DFT results

monoclinic Tl3ClBr2 [C2/m], I atom occupying a Cl lattice site, 1 in 5 by WC (remark: doubtful: it includes the strain energy of another functional's geometry) => substitutional energy 0.5 eV
rhombohedral CaBi2S4 [R-3m], 2D form, 2 layers by HISS => computed energy gap 2.3 eV
TiTaMnIr, (110) slab, about 9 Å thick, with Pt for the outermost Ir by DFT (PBEsol) => vacuum work function 4.5 eV
tetragonal Y2Au2Pb [P42/mnm], (100) face, 4.0 Å film by DFT (r2SCAN) => γ_surf 1.1 J/m2
rhombohedral Ag5Cu2 [R-3m], (11-20) face, 5.6 Å film by PET-OMat-S (machine-learned potential) => γ_surf 0.9 J/m2
monoclinic Fe2P2O7 [C2/m] by HLE16 => maximum local spin moment 3.685 Bohr magnetons
AlB2-type YB2 [P6/mmm], (10-11) surface, 6.8 Å film by r2SCAN+D3(BJ) => γ_surf 2.1 J/m2
tetragonal Fr2AsCl5 [I4mm], S atom occupying a Cl lattice site (site 2 of 2), 1 in 20 by r2SCAN+rVV10 => total spin moment ms of the cell 1 Bohr magnetons, maximum local spin moment 0.216 Bohr magnetons
trigonal ordered PtS0.5Se1.5 [P3m1], neutral vacancy on the S sublattice, 24-atom cell, from the pure elements by rev-vdW-DF2 => formation energy 2.0 eV
Heusler NbCo2Al [Fm-3m] by optPBE-vdW => average DOS within approximately ±0.4 eV of the Fermi level 0.505 states/eV per atom, DOS spin polarization near EF 17.80 %, maximum local spin moment 0.991 Bohr magnetons; vs expt.: ordered moment 0.67 μB (for Co)
tetragonal ordered In0.8Ga0.2As [I-4] by MS0 (remark: doubtful: the gap is so narrow that the bands may be crossed or inverted) => computed Eg^dir 0.042 eV; vs expt.: In0.8Ga0.2As (alloy, F-43m): band gap 0.51 eV (film, 300 K, direct; epitaxial single crystal on (100) GaAs, n = 1e17-1e18 cm-3, electroreflectance)
tetragonal RaSr2F6 [I4/mmm], neutral vacancy on the Ra sublattice, 36-atom cell, from the pure elements by r2SCAN+D4 => formation energy 14.1 eV
monoclinic V9Mo [C2/m], (100) face, 12.2 Å film by DFT (r2SCAN) => average DOS within approximately ±0.2 eV of the Fermi level 1.676 states/eV per atom
cubic CaAgRhH6 [F-43m], Ni atom occupying a Rh lattice site, 1 in 4 by WC (remark: doubtful: it includes the strain energy of another functional's geometry) => substitutional energy 1.8 eV
orthorhombic ordered Hg0.4Zn0.6S [Imm2], (100) face, 7.8 Å film by HISS+SOC (remark: doubtful: it includes the strain energy of another functional's geometry) => γ_surf 0.4 J/m2
tetragonal RuO2 [P42/mnm] by r2SCAN+SOC => average DOS within approximately ±0.4 eV of the Fermi level 0.603 states/eV per atom
tetragonal CaC4O4 [I41/amd] by DFT (r2SCAN) => computed energy gap 4.3 eV
triclinic AgHg2I5 [P1] by DSH => computed widest gap in the density of states around EF 3.120 eV, computed HOMO-LUMO gap 3.120 eV
monoclinic ordered AlP0.8As0.2 [Cm], neutral P antisite on the As site, 50-atom cell, from the pure elements by r2SCAN+D4 (remark: doubtful: it includes the strain energy of another functional's geometry) => formation energy -0.2 eV
tetragonal SiSe2 [P-4m2], 2D form, 2 layers by SCAN+rVV10 => E_vac − E_CBM 3.7 eV
hexagonal Ti4RuAlN2 [P-6m2] by MS0 => average DOS within approximately ±0.4 eV of the Fermi level 0.518 states/eV per atom
chalcopyrite ZnSnAs2 [I-42d], Be substituting for Zn, 1 in 8 by optB88-vdW (remark: doubtful: it includes the strain energy of another functional's geometry) => substitutional energy 0.0 eV
monoclinic Ta3W5C3N5 [Pm], neutral vacancy on the N sublattice (site 3 of 5), 32-atom cell, from the pure elements by r2SCAN+SOC => formation energy 1.8 eV
cubic ZrMnRh2 [Fm-3m], neutral Mn antisite on the Rh site, 32-atom cell, from the pure elements by DFT (r2SCAN) => formation energy 2.0 eV
cubic Pd3In7 [Im-3m], As atom occupying a Pd lattice site, 1 in 12 by MACE-MPA-0 (machine-learned potential) => substitutional energy 1.6 eV
trigonal W3MoS7Te [P3m1], Cl atom occupying a S lattice site (site 2 of 7), 1 in 28 by rVV10 => unit cell dimension a 3.263 angstrom, c-axis lattice parameter 25.38 angstrom, average nearest-neighbor distance at the 3-coordinate dopant site 2.575 angstrom, ΔV_atom/V_atom 0.259 %
tetragonal Ta2Sn [I4/mmm], (110) face, 10.0 Å film by DFT (r2SCAN) => γ_surf 1.7 J/m2
monoclinic Pd2NiAu3Sn6 [C2/m], (110) face, 8.1 Å film by WC (remark: doubtful: it includes the strain energy of another functional's geometry) => γ_surf 1.1 J/m2
triclinic YHf2Zr3N6 [P-1] by DFT (r2SCAN) => unit cell dimension a 3.254 angstrom, unit-cell parameter b 6.535 angstrom, c-axis lattice parameter 7.286 angstrom
monoclinic Tl2CO3 [C2/m] by DFT (LDA) => computed Eg^dir 2.862 eV
VCl3 [P-31m], neutral V vacancy, 24-atom cell, V-rich by MS1 (remark: doubtful: it includes the strain energy of another functional's geometry) => formation energy 6.8 eV
rhombohedral Te4O9 [R-3], As atom occupying a Te lattice site (6-fold site), 1 in 8 by r2SCAN+D3(BJ) => maximum local spin moment 0.061 Bohr magnetons